Crystal, Space group, System, experiment, Method, Volume per atom [Å³/atom]
tetragonal ordered AlP0.5Sb0.5, P4/mmm, -, -, LDA, 19.4
tetragonal Lu2CH2, I-4m2, -, -, GGA-PBEsol, 19.3
monoclinic Zn3WN4, P2_1, -, -, GGA-PBEsol, 12.4
Li2AuSn, F-43m, +1.2% biaxial strain in the (111) plane, unstrained Li2AuSn (F-43m): volume = 16.68 Å³/atom (diffraction), r²SCAN, 17.3
rhombohedral In3Al4P3As4, R3m, -, -, GGA-PBEsol, 24.0
trigonal Pt2NiCuAl12, P3m1, at 20 GPa, -, GGA-PBEsol, 13.5
klockmannite copper(II) selenide, -, P63/mmc symmetry prior to optimization, volume = 19.31 Å³/atom (diffraction), MACE-MPA-0 (machine-learned potential), 20.6
orthorhombic Pt4PbBi2Sb, Pmm2, -, -, SevenNet-l3i5 (machine-learned potential), 23.0
hexagonal MnIn2TiO6, P-6m2, -, -, PET-OMat-S (machine-learned potential), 12.6
tetragonal CdSnO2, P4mm, -, -, PBE+D3(BJ), 17.0
matlockite-type BaFCl, P4/nmm, +0.5% uniaxial strain along [110], unstrained BaFCl (P4/nmm): volume = 23.56 Å³/atom (diffraction), GGA-PBE, 24.2
tetragonal ordered Ga0.5Al0.5Bi, P-4m2, +2% [001] uniaxial strain, -, r²SCAN, 32.4
Sc2AlN3, Imm2, -, -, GGA-PBEsol, 12.9
trigonal MgCd5Se3Te3, P3m1, +0.5% [0001] uniaxial strain, -, GGA-PBEsol, 31.0
SnSi4CGe4, R3m, at 1 GPa, -, PET-MAD-S 1.6 (machine-learned potential), 20.1
rock-salt TiN, Fm-3m, at 3 GPa, TiN (Fm-3m) at ambient pressure: volume = 9.51 Å³/atom (diffraction), revPBE, 9.6